Calculated properties

r2SCANh run on Cu6Cd6Al5SnS18 (space group Pm), no spin finished: volume = 21 Å^3/atom
PBEsol run on La3NdSi4O5N6 (space group P213) finished: volume = 14 Å^3/atom
r2SCAN run on BiCuO2 (space group C2/m) finished: volume = 17 Å^3/atom
PBEsol run on LaErPt4 (space group F-43m) finished: volume = 19 Å^3/atom
r2SCAN run on HfGe2 (space group C2/m) finished: volume = 19 Å^3/atom [expt.: HfGe2 (Cmcm): volume 18.03 Å³/atom (diffraction)]
HSE06 run on InGa2O3N (space group R3m) finished: volume = 11 Å^3/atom
r2SCAN run on Li3AgZn2Ge2O8 (space group P222) finished: volume = 12 Å^3/atom
r2SCAN run on YPd5Si (space group P4/mmm) finished: volume = 16 Å^3/atom